{"compound": "Cu", "space_group": "Fm-3m", "method": "r2SCAN", "electron-phonon coupling constant λ": 0.126, "electrons' mean free path at 300 K [nm]": 39.67, "experiment": "electron–phonon coupling constant = 0.13 (average over Fermi surface)"}
{"compound": "rock-salt ScSe", "space_group": "Fm-3m", "method": "PBEsol", "remark": "doubtful", "electron-phonon coupling constant λ": 1.097, "electrons' mean free path at 300 K [nm]": 2.033}
{"compound": "face-centered cubic Zr", "method": "r2SCAN", "electron-phonon coupling constant λ": 1.306, "electrons' mean free path at 300 K [nm]": 1.929, "experiment": "Zr (hcp, P63/mmc): electron–phonon coupling constant = 0.41"}
{"compound": "B2 RuSc", "method": "r2SCAN", "electron-phonon coupling constant λ": 0.369, "electrons' mean free path at 300 K [nm]": 11.04}
{"compound": "cubic In2Zn", "space_group": "Fm-3m", "system": "fixed AuIn2 cell", "method": "r2SCAN", "electron-phonon coupling constant λ": 0.599, "electrons' mean free path at 300 K [nm]": 10.63}
{"compound": "cubic Al3Lu", "space_group": "Pm-3m", "system": "fixed ScAl3 cell", "method": "r2SCAN", "electron-phonon coupling constant λ": 0.196, "electrons' mean free path at 300 K [nm]": 25.94}
{"compound": "cubic LaB6", "space_group": "Pm-3m", "method": "r2SCAN", "electron-phonon coupling constant λ": 0.225, "electrons' mean free path at 300 K [nm]": 23.89, "experiment": "electron–phonon coupling constant = 0.33 (by McMillan's formula, from superconducting transition temperature)"}
{"compound": "orthorhombic WVSi4", "space_group": "Cmmm", "system": "fixed TaWSi4 cell", "method": "PBEsol", "electron-phonon coupling constant λ": 0.199, "electrons' mean free path at 300 K [nm]": 11.02}
{"compound": "cubic Rb", "space_group": "Im-3m", "system": "P = 1.5 GPa", "method": "r2SCAN", "electron-phonon coupling constant λ": 0.044, "electrons' mean free path at 300 K [nm]": 97.46}
{"compound": "Ag", "method": "PBEsol", "electron-phonon coupling constant λ": 0.122, "electrons' mean free path at 300 K [nm]": 52.48, "experiment": "electron–phonon coupling constant = 0.11 (tunnelling)"}
{"compound": "β-AlLi", "space_group": "Fd-3m", "system": "ε_[110] = -2%, uniaxial", "method": "r2SCAN", "electron-phonon coupling constant λ": 0.229, "electrons' mean free path at 300 K [nm]": 15.10}
{"compound": "rock-salt ScP", "space_group": "Fm-3m", "method": "r2SCAN", "electron-phonon coupling constant λ": 0.107, "electrons' mean free path at 300 K [nm]": 32.40}
{"compound": "cubic ZnAu", "space_group": "Pm-3m", "system": "fixed CuZn cell", "method": "PBEsol", "electron-phonon coupling constant λ": 0.258, "electrons' mean free path at 300 K [nm]": 26.30}
{"compound": "D022 Al3Ti", "space_group": "I4/mmm", "system": "ε_[110] = +1%, uniaxial", "method": "PBEsol", "electron-phonon coupling constant λ": 0.167, "electrons' mean free path at 300 K [nm]": 14.56}
{"compound": "rock-salt ScAs", "system": "P = 2 GPa", "method": "PBEsol", "electron-phonon coupling constant λ": 0.116, "electrons' mean free path at 300 K [nm]": 28.84}
{"compound": "NbZn2", "space_group": "Fd-3m", "system": "on the lattice of ZrZn2", "method": "PBEsol", "electron-phonon coupling constant λ": 0.362, "electrons' mean free path at 300 K [nm]": 5.417}
{"compound": "cubic LuS", "space_group": "Fm-3m", "system": "fixed ScS cell", "method": "r2SCAN", "electron-phonon coupling constant λ": 0.634, "electrons' mean free path at 300 K [nm]": 5.657}
{"compound": "inverse perovskite InSc3N", "method": "PBEsol", "electron-phonon coupling constant λ": 0.162, "electrons' mean free path at 300 K [nm]": 10.53}
{"compound": "Mo", "space_group": "Im-3m", "system": "at 10 GPa", "method": "PBEsol", "electron-phonon coupling constant λ": 0.418, "electrons' mean free path at 300 K [nm]": 13.58, "experiment": "Mo (Im-3m) at ambient pressure: electron–phonon coupling constant = 0.41 (by McMillan's formula, inverted McMillan formula from Tc and the Debye temperature)"}
{"compound": "B2 TiRu", "space_group": "Pm-3m", "method": "PBEsol", "electron-phonon coupling constant λ": 0.140, "electrons' mean free path at 300 K [nm]": 34.12}
{"compound": "rock-salt HfN", "space_group": "Fm-3m", "method": "PBEsol", "electron-phonon coupling constant λ": 0.724, "electrons' mean free path at 300 K [nm]": 6.032}
{"compound": "rock-salt TaC", "space_group": "Fm-3m", "method": "PBEsol", "electron-phonon coupling constant λ": 0.764, "electrons' mean free path at 300 K [nm]": 4.734, "experiment": "electron–phonon coupling constant = 0.62"}
{"compound": "cubic Na", "space_group": "Im-3m", "system": "[110]–[001] shear strain: +3.38%", "method": "r2SCAN", "electron-phonon coupling constant λ": 0.165, "electrons' mean free path at 300 K [nm]": 47.07, "experiment": "unstrained Na (Im-3m): electron–phonon coupling constant = 0.16 (recommended thermodynamic lambda)"}
{"compound": "body-centered cubic K", "system": "biaxially strained by -2.4% in the (110) plane, cell otherwise fixed", "method": "r2SCAN", "electron-phonon coupling constant λ": 0.086, "electrons' mean free path at 300 K [nm]": 81.50, "experiment": "unstrained K (Im-3m): electron–phonon coupling constant = 0.13 (empirical, from tunnelling, Tc and specific heat)"}
{"compound": "B2 CuPd", "system": "P = 10 GPa", "method": "r2SCAN", "electron-phonon coupling constant λ": 0.093, "electrons' mean free path at 300 K [nm]": 36.58}
{"compound": "Li", "space_group": "Fm-3m", "method": "r2SCAN", "electron-phonon coupling constant λ": 0.371, "electrons' mean free path at 300 K [nm]": 11.87, "experiment": "Li (phase not stated): electron–phonon coupling constant = 0.41 (empirical, from tunnelling, Tc and specific heat)"}
{"compound": "α-Ca", "system": "ε_biax = -1.5% in the (001) plane", "method": "PBEsol", "remark": "doubtful", "electron-phonon coupling constant λ": 0.148}
{"compound": "cubic AlCuAg", "space_group": "F-43m", "method": "PBEsol", "remark": "doubtful", "electron-phonon coupling constant λ": 0.478}
{"compound": "CaCuO2", "space_group": "P4/mmm", "system": "+1% biaxial strain in the (100) plane", "method": "PBEsol", "electron-phonon coupling constant λ": 0.115, "electrons' mean free path at 300 K [nm]": 29.03}
{"compound": "rock-salt InTe", "method": "PBEsol", "electron-phonon coupling constant λ": 0.634, "electrons' mean free path at 300 K [nm]": 6.617, "experiment": "electron–phonon coupling constant = 0.78 (polycrystal, by McMillan's formula, McMillan equation from Tc and calorimetric Debye temperature)"}
{"compound": "rock-salt ZrC", "method": "r2SCAN", "electron-phonon coupling constant λ": 0.192, "electrons' mean free path at 300 K [nm]": 21.10}
{"compound": "face-centered cubic Ti", "system": "P = 8 GPa", "method": "PBEsol", "electron-phonon coupling constant λ": 1.224, "electrons' mean free path at 300 K [nm]": 1.688, "experiment": "Ti (P63/mmc) at ambient pressure: electron–phonon coupling constant = 0.38 (empirical, from tunnelling, Tc and specific heat)"}